Calculated properties

## BrPZn₂ (space group P4̄m2), neutral P antisite on the Zn site (P_{Zn}), 32-atom supercell
PBEsol results
net spin moment of the cell: 1 μB
largest spin moment on one atom: 0.319 μB

## perovskite CaO₃Pb(100) slab, 8.9 Å slab
HSE06 results
mean distance to the nearest neighbour: 2.126 Å
distance between the film's outermost nuclei: 7.735 Å
shortest distance between two atoms: 2.017 Å

## NbW₂Mo intermetallic (space group Fm3̄m), (110) facet, 9.0 Å slab
HSE06 results
remark: doubtful: it includes the strain energy of another functional's geometry
surface energy: 3.3 J/m²

## CuSiO3 (space group Pmma), Nb substituting for Si, 25% Nb
GAM results
remark: not the ground state; doubtful
calculated widest gap near the Fermi level: 1.326 eV
experimental value: undoped CuSiO3 (dehydrated dioptase, R-3): band gap = 3.52 eV (powder, 300 K, UV-VIS reflectance)

## PtNi2Sn4 (space group R-3m)
PBEsol results
volume: 19 Å³ per atom

## karrooite (MgTi2O5) (space group Cmcm), Ge substituting for Mg, 1 in 6
PBEsol results
substitution energy: 4.5 eV

## V₂Co₂Au intermetallic (space group P4/mbm), neutral Au vacancy (Vac_{Au}), 30-atom supercell
PBEsol+DMFT results
largest lasting moment of a d shell in the paramagnet: 0.319 μB
largest instantaneous moment of a d shell: 1.929 μB

## KCuSe (space group P63/mmc), neutral K interstitial, 24-atom cell
r2SCAN results
largest shift of a host atom: 0.529 Å

## Zr₆TiBi₂ intermetallic (space group P31m), neutral Bi vacancy (V_{Bi}), 27-atom supercell, elemental reference states
PET-MAD-S 1.6 (machine-learned potential) results
defect formation energy: 3.5 eV

## titanium niobium carbide TiNb₂C (space group P6₃/mmc), (101̄0) facet, 8.0 Å slab
HISS results
work function: 3.1 eV

## Ag₇Al intermetallic (space group P1̄), neutral N in an interstitial position (Nᵢ), supercell size: 24 atoms, chemical potential limit: Ag-rich
mBEEF results
remark: doubtful: it includes the strain energy of another functional's geometry
defect formation energy: 1.9 eV

## BaLa₂O₈SrV₂ (space group Amm2)
WC results
remark: doubtful: it includes the strain energy of another functional's geometry
energy of formation: -3.1 eV per atom

## tantalum tungsten molybdenum carbide Ta₂WMoC₄ (space group P3m1), (112̄0) facet, 4.4 Å slab
r2SCAN results
work function: 4.3 eV

## manganese platinum silicide MnPt₇Si₂ (space group I4/mmm)
PBEsol results
remark: not the ground state
elastic constant C13: 180.2 GPa
elastic constant C33: 323.8 GPa
elastic constant C44: 78.28 GPa
largest spin moment on one atom: 3.847 μB
Poisson's ratio (Hill average): 0.342
longitudinal speed of sound in a polycrystal: 4.591 km/s

## BBa₂Ge₂Ir₂(010) slab (space group C2/m), 6.4 Å slab
r2SCAN results
work function: 3.1 eV

## C₂PbSn₅ (space group Pmm2)
r2SCAN results
density: 6.651 g/cm³
mean distance to the nearest neighbour: 2.218 Å
lattice constant a: 3.777 Å
lattice constant b: 8.346 Å
lattice constant c: 6.531 Å
mean distance from Pb to its nearest neighbour: 2.370 Å